C15 HfW2 [Fd-3m], (331) surface by DFT-r2SCAN → specific surface energy 3.41 J/m2
YCdTl [P6₃mc] by DFT-r2SCAN → net magnetization 0.00 Bohr magnetons per atom
Ti2Si [I4/mcm] by r2SCAN+DMFT at 600 K with a fixed double counting, paramagnetic → band gap of the paramagnetic state from DMFT 0.0 eV, effective mass enhancement from dynamical mean-field theory 1.16, γ_DMFT per f.u. 3.4 mJ/(mol K²), largest unscreened (instantaneous) local moment along one axis within DMFT 1.62 μB, maximum persistent local moment μ_loc (one Cartesian component, paramagnetic DMFT) 0.06 μB
ZrSnO4 [P2/c] by DFT-HSE06 → theoretical lowest direct bandgap 5.40 eV, theoretical Eg^SOC 5.24 eV
ZrWO₄(213) slab [I4₁/amd] by DFT-r2SCAN (remark: perhaps lowered by a distortion) → specific surface energy 1.20 J/m2
Ti2NbZn [I4/mmm] by DFT-r2SCAN → shear modulus 52 GPa, elastic modulus (E) 136 GPa
fayalite (Fe₂SiO₄) by r2SCAN+U → shear modulus 46 GPa, elastic modulus (E) 124 GPa; vs experiment: shear modulus 50.7 GPa (fayalite (olivine), single crystal, 298 K, isotropic average), Young's modulus 141 GPa (296 K, from the bulk modulus and Poisson's ratio measured by Chung)
ThCo₂H₆ [P6/mmm] by DFT-r2SCAN → net magnetization 0.00 Bohr magnetons per atom
BiMn₂SbO₆ [Pnma] by r2SCAN+U → maximum local magnetic moment 4.13 μB, magnetisation μ0M 0.00 T, lowest energy among non-FM spin configurations, referenced to FM -15 meV per magnetic atom
Mn₅O₈ [C2/m] by r2SCAN+U → net magnetization 0.00 Bohr magnetons per atom
zincblende GaAs [F4̄3m] by DD-r2SCANH with spin-orbit coupling → bandgap difference (lowest direct − fundamental, DD-r2SCANH) 0.00 eV
RbScTe₂ [R3̄m] by a fit to the RPA's screening (on r2SCAN's bands) → screening parameter μ 1.16 Å⁻¹
InAsO₄ [I4₁/a] by DFT-HSE06 → theoretical bandgap 3.42 eV
FeCo₄ [I4/m] by DFT-r2SCAN → average volume per atom 11.0 Å³ per atom
RbZnScTe₃ [Cmcm] by DFT-r2SCAN → r2SCAN-calculated ε_inf 7.14
TiTaC₂ [R3̄m] by the RPA on formation and cohesion (on r2SCAN's orbitals) → cohesive energy in the random-phase approximation 7.60 eV per atom